Calculated properties

VTaNbC3 (vanadium tantalum niobium carbide) (P3m1), Ti_{Nb} defect, 1 in 4
functional: DFT-LDA
remark: doubtful: it includes the strain energy of another functional's geometry
substitutional energy: -1.0 eV

MoSeTe (P-6m2)
functional: PBE+D2
calculated largest gap near E_F: 0.508 eV
calculated energy separation between the highest filled and lowest empty states: 0.508 eV

L12 FeNi3 (Pm-3m), neutral Fe_{Ni} defect, 32-atom cell
functional: DFT (PBEsol)
mean outward relaxation of the nearest neighbours around the defect: 0.005 Å
largest displacement magnitude among host-lattice atoms: 0.007 Å

intermetallic WMo (Cmmm), (010) surface, 6.7 Å film
functional: DFT (PBE)
mean nearest-neighbor separation: 2.689 Å
film thickness t from the outermost nuclear positions: 4.359 Å
separation of the closest pair of atoms: 2.673 Å

CdI2-type platinum(IV) selenide, 2D sheet, 1 layer
functional: PBE+D3(BJ)
cleaving energy: 0.7 J/m²

beta-H2CdO2
functional: HSE06@PBE
calculated bandgap: 3.2 eV
observed: H2CdO2 (P-3m1): band gap 4.45 eV (nanostructure, 40 nm, optical absorption)

Ti2SiGe (P-6m2), (010) surface, 7.0 Å film
functional: r2SCAN meta-GGA
remark: doubtful: it includes the strain energy of another functional's geometry
γ_surf: 1.8 J/m²

Pt2SSeTe2 (Pm), neutral Pt_{Te} defect (site 1 of 2), 24-atom cell
functional: rev-vdW-DF2
mean outward relaxation of the nearest neighbours around the defect: -0.088 Å
largest displacement magnitude among host-lattice atoms: 0.551 Å

MgZnSSe (R3m), (11-20) surface, 6.0 Å film
functional: HSE06@PBE
electron affinity χ: 3.1 eV

intermetallic Co3Pd (Imm2)
functional: SevenNet-0 (machine-learned potential)
G_H: 55.55 GPa
E_Hill: 149.4 GPa
VRH Poisson's ratio: 0.345
speed of sound (longitudinal, polycrystalline): 4.941 km s⁻¹
transverse sound velocity v_t of the polycrystalline aggregate: 2.403 km s⁻¹
Θ_D (elastic): 349.0 K

Sc5Al2N7 (scandium aluminum nitride) (C2/m), C_{N} defect (site 3 of 4), 7.14% C
functional: r2SCAN meta-GGA
cell length a: 10.30 Å
length of lattice vector b: 3.105 Å
cell length c: 9.419 Å
average distance from the dopant site to its 6 nearest neighbors: 2.208 Å
relative variation of the volume per atom: 0.846 %

In2GaAlAs4 (indium gallium aluminum arsenide) (Cm), (010) surface, 6.2 Å film
functional: r2SCAN meta-GGA
valence band maximum below the vacuum level: 5.3 eV